At the PET-OMAD-S (machine-learned potential) level, AlBPSb (P3m1, #156) shows a VRH shear modulus G of 48.95 GPa, a Hill Young's modulus EH of 123.7 GPa, a C11 of 161.8 GPa, a C12 of 58.32 GPa, a C13 of 31.42 GPa and a C33 of 220.7 GPa.

According to LDA, antifluorite Li2Te (Fm-3m) has a harmonic mean of the directional hole effective masses of 0.445 m_0.

At the PBEsol level, ordered Sc0.25Al0.5Ga0.25N (R-3m, #166) shows a V/N of 9 Å3/atom.

At the PBE level, ordered Sc0.5In0.5N (P-4m2, #115) shows a lowest ω_opt(Γ) (< 0 if imaginary) of 160.8 cm^-1.

According to r²SCANh, GaSb has a calculated band gap of 1.0 eV. Experiment gives it a band gap of 0.72 eV (sphalerite).

At the PBE level, zincblende BP (external pressure of 2 GPa) shows an effective mass of electrons of 0.31 m_0. In experiments on BP (zincblende, F-43m) at ambient pressure, the electron mass is 0.67 m_e (300 K).

According to r2SCAN, TiMo2 (I4/mmm, #139) has a ⟨ρλ⟩ (orientational average) of 7.763 10⁻¹⁶ Ω m², a ρ0λ within the basal plane of 6.245 10⁻¹⁶ Ω m², a Hill-averaged Poisson ratio of 0.306, a speed of sound (longitudinal, polycrystalline) of 6.181 km/s, a polycrystalline shear wave velocity of 3.266 km/s and a Debye temperature ΘD from the average sound velocity of 434.1 K.

At the LDA level, ordered CsI0.75Cl0.25 (Im-3m, #229) shows a V/N of 40 Å3/atom.

At the MS2 level, ordered Ga0.5Al0.5P (P-4m2, #115) (remark: doubtful) shows an effective mass of electrons of 0.34 m_0.

At the PBEsol level, In3PSb2 (Imm2, #44) (remark: without LO-TO splitting) shows a highest-frequency Γ mode without LO–TO splitting of 300 cm^-1.

According to PET-OMAD-S (machine-learned potential), chalcopyrite CuGaTe2 (I-42d) has a C44 of 30.92 GPa, a Hill-averaged Poisson ratio of 0.316, a speed of sound (longitudinal, polycrystalline) of 3.724 km/s, a polycrystalline shear wave velocity of 1.933 km/s and a Debye temperature ΘD from the average sound velocity of 214.9 K. Measurements on CuGaTe2 (I-42d) find a longitudinal speed of sound of 3.985 km/s (polycrystal, ultrasonic pulse-echo), a transverse speed of sound of 2.115 km/s (polycrystal, ultrasonic pulse-echo) and a Debye temperature of 182 K (chalcopyrite).

At the PET-OMat-S (machine-learned potential) level, InBPSb (R3m) (-1.5% biaxial strain in the (0001) plane) shows a V/N of 22 Å3/atom.

According to LDA, rock-salt YN (Fm-3m) has a V/N of 14 Å3/atom. As measured, it has a volume of 14.50 Å³/atom (diffraction).

At the PBEsol level, Ga2AlP2Sb (I-4m2, #119) shows a formation energy from the elements of -0.3 eV atom⁻¹.

According to r2SCAN, layered perovskite Sr2TiO4 has a V/N of 14 Å3/atom. As measured, it has a volume of 13.58 Å³/atom (diffraction).

At the AM05 level, La2Se2S (P-3m1) shows a harmonic mean of the directional hole effective masses of 0.385 m_0.

At the PBEsol level, TaRuRhCu (P4mm, #99) shows a ⟨ρλ⟩ (orientational average) of 15.20 10⁻¹⁶ Ω m², a ρ0λ within the basal plane of 12.97 10⁻¹⁶ Ω m², a ρλ along the c-axis of 23.16 10⁻¹⁶ Ω m², a Hill-averaged Poisson ratio of 0.328, a speed of sound (longitudinal, polycrystalline) of 5.384 km/s and a polycrystalline shear wave velocity of 2.725 km/s.

At the GW (G0W0 from PBE) level, cubic CdF2 shows a calculated band gap of 5.4 eV. Experiment gives it a band gap of 8.0 eV (cubic fluorite).

At the RPBE level, spinel-type Li2MoO4 (remark: doubtful) shows a harmonic mean of the directional hole effective masses of 1.913 m_0.

According to PBEsol, hcp Re (P6_3/mmc, #194) (external pressure of 2 GPa) has a bulk modulus B0 of 410 GPa. Experiment gives Re (P63/mmc) at ambient pressure a bulk modulus of 370 GPa.

According to PBEsol, CaMg2As2 (P-3m1, #164) has a theoretical density of 3.452 g cm⁻³, an average nearest-neighbor distance of 2.722 angstrom, a unit-cell parameter a of 4.338 angstrom, a length of lattice vector c of 7.041 angstrom and a mean distance between the arsenic site and the 7 closest atoms of 2.828 angstrom. Measurements on it find a density of 3.4 g/cm³ (Al2CaSi2 type, X-ray density) and a = 4.34, c = 7.13 Å (CaAl2Si2 type, trigonal, literature diffraction).

According to PBEsol, α-CsCl (Pm-3m) (at 4.5 GPa) has a linear birefringence (e-ray index minus o-ray index) of 0.000.

According to r2SCAN, CsCl-type CoAl (uniaxial strain ε = +2% along [001]) has a ρλ along the c-axis of 15.88 10⁻¹⁶ Ω m², a strain energy per atom of 3.751 meV per atom and an axial stress under uniaxial loading (tensile positive) of 4.709 GPa.

According to GLLB-SC, GaAs (uniaxial strain ε = +1.5% along [001]) has an effective mass of electrons of 0.04 m_0. Experimentally, unstrained GaAs (cubic, F-43m) has an electron mass of 0.067 m_e (300 K).